compound & symmetry & system & theory & remark & result & measured \\
\hline
ordered TiSe1.5S0.5 & - & sheet, isotropic in-plane strain of +1.5% & GGA-PBE & - & IP 6.27 eV & - \\
PbSnSeTe & P4/mmm & biaxial ε_∥ = +1.2%, (001) plane & PET-OMat-S (machine-learned potential) & - & volume per atom 32.5 Å³/atom & - \\
HfZr2TiO8 & Pm & uniaxial [100] strain of +3.6% & GGA-PBEsol & - & hole conductivity effective mass (directional harmonic mean) 2.609 mₑ; strain energy 4.816 meV per atom; longitudinal stress in uniaxial tension (+) or compression (−) 2.304 GPa & - \\
CuPt-ordered InP0.5As0.5 & - & biaxial ε_∥ = -1%, (0001) plane & GFN1-xTB (tight binding) & - & strain energy 1.725 meV per atom; ⟨σ_∥⟩ (tension positive) -1.007 GPa & - \\
YPS4 & I-4 & - & GGA-PBE & - & volume per atom 24.6 Å³/atom & YPS4 (I41/acd): volume = 22.47 Å³/atom (diffraction) \\
Na2NiInF7 & Imma & - & PBE+U & - & calculated E_g sampled on the k-grid (possibly larger than the full-zone gap, set to 0 when less than 0.1 eV) 3.87 eV & - \\
ZnSnO2 & Pm & - & GGA-PBEsol & doubtful & orientationally averaged electronic relative permittivity ε_r,∞ 7.308 & - \\
InAlO3 & R3 & biaxial ε_∥ = -0.5%, (0001) plane & PBEsol+D3 & - & calculated band-gap energy 2.63 eV & - \\
PbS & - & sheet, at the lattice parameters of PbSe & r2SCAN meta-GGA & - & CBM depth below vacuum 2.88 eV & - \\
WGeSi & Cm & biaxial ε_∥ = +1%, (001) plane & GGA-PBE & - & calculated band-gap energy 0.00 eV & - \\
CsCl-type PdMg & Pm-3m & - & GGA-PBEsol & - & ρ_calc 6.979 g/cm³; nearest-neighbor distance averaged over all atoms 2.723 Å; unit-cell edge length a 3.145 Å; avg. NN distance at the Mg site (8 neighbors) 2.723 Å & a = 3.16 Å (diffraction) \\
CdZnSi2S6 & R3 & - & GGA-PBEsol & - & volume per atom 18.4 Å³/atom & - \\
PtCo3Si4 & Amm2 & +1.5% biaxial strain in (010), no Poisson relaxation & GGA-PBEsol & doubtful & strain energy 7.689 meV per atom & - \\
Ti3C2F & P-4m2 & strained +1.12% in shear between [100] and [001] & GGA-PBEsol & - & density of electronic states g(E) within roughly 0.2 eV on either side of the Fermi level 0.886 states/eV per atom; strain energy 0.298 meV per atom; shear stress 0.740 GPa & - \\
GePb3C4 & R3m & - & optB88-vdW & - & density of electronic states g(E) within roughly 0.2 eV on either side of the Fermi level 0.176 states/eV per atom & - \\
fcc Cu & - & - & GGA-PBEsol & doubtful & bulk modulus K 176 GPa & bulk modulus = 140 GPa (fcc) \\
Hg4S2SeTe & P3m1 & ordered P3m1 structure with 30% unlike-atom pairs & PW91 & doubtful: it includes the strain energy of another functional's geometry & total energy minus that of the P3m1 configuration in which 20% of pairs are unlike 0.112 meV per atom & - \\
ZrWC2 & R-3m & - & GGA-PBEsol & - & ρ_calc 11.00 g/cm³; nearest-neighbor distance averaged over all atoms 2.218 Å; unit-cell edge length a 3.169 Å; c-axis lattice parameter 15.57 Å; avg. NN distance at the Zr site (6 neighbors) 2.298 Å & - \\
TmFeGa4 & Cmcm & - & GGA-PBE & - & volume per atom 17.1 Å³/atom & - \\
Ta3Al2C3Si2 & R3m & - & PET-OMAD-S (machine-learned potential) & without LO-TO splitting & ω_max(Γ) 698 cm^-1 & - \\
Bi2S3 & - & sheet & PET-OMat-S (machine-learned potential) & - & in-plane ⟨Y_2D⟩ 59.80 N/m & - \\
LaYO3 & P3m1 & P = 7.5 GPa & GGA-PBEsol & - & calculated band-gap energy 4.04 eV & - \\
δ1-MoN & - & biaxial ε_∥ = +2.4%, (0001) plane & r2SCAN meta-GGA & - & lowest optical phonon frequency at Γ (imaginary shown as negative) 454.2 cm^-1 & - \\
Rb2KMnF5 & P4/mbm & - & PBE+U & - & highest spin magnetic moment among all atomic sites 4.610 μB & - \\